Calculated properties

| Crystal | Symmetry | Case | Theory | Result | measured |
|---|---|---|---|---|---|
| Sr4YBi2AlO12 | P21/c | - | HSE06 | computed band gap with SOC 3.17 eV | - |
| Sc3ZnN | No. 221 | elements: metals | r2SCAN | formation energy of the most stable exchange antisite pair 4.38 eV | - |
| Ba3SiO5 (tribarium silicate) | No. 140 | - | G0W0 from r²SCAN (with r²SCAN's spin-orbit coupling added) | computed minimum direct band gap (G0W0+SOC) 5.73 eV; computed ΔEg (direct minus fundamental, SOC-corrected G0W0) 0.03 eV | - |
| BaSrO2 | R-3m | - | HSE06 | computed lowest direct bandgap 3.98 eV | - |
| RbSnGeSiP3 | C2/m | - | HSE06 | computed lowest direct bandgap 1.98 eV | - |
| Ni2Pt3 | No. 139 | (105) surface plane | r2SCAN | specific surface energy 1.8 J/m² | - |
| Zn2Fe3RhO8 | No. 212 | - | r²SCAN+U | bulk elastic modulus 189 GPa | - |
| W2Be3Si | P4332 | (211) surface | r2SCAN | specific surface energy 2.7 J/m² | - |
| B19 MoIr | Pmma | (001) surface | r2SCAN | vacuum work function 5.0 eV | - |
| KBa3Ir2Ta2O12 | No. 224 | - | PBEsol | bulk elastic modulus 196 GPa | - |
| Ni2PtGa | No. 119 | neutral gallium vacancy, at the Ga-rich extreme | r2SCAN | ΔEf 2.4 eV | - |
| Sc2Th2O7 | No. 227 | - | r2SCAN | bulk elastic modulus 189 GPa | - |
| Bi7Cu8GeS16 | No. 6 | - | r2SCAN | formation enthalpy -0.3 eV per atom | - |
| Be4HgPo3Te2 | No. 1 | - | r2SCAN | computed lowest direct bandgap 1.80 eV | - |
| FeSi-type RuSi | P213 | - | HSE06 | computed bandgap energy 0.8 eV | band gap 0.31 eV (activated resistivity) |
| TiTa2C3 | No. 71 | (103) surface plane | r2SCAN | vacuum work function 3.5 eV | - |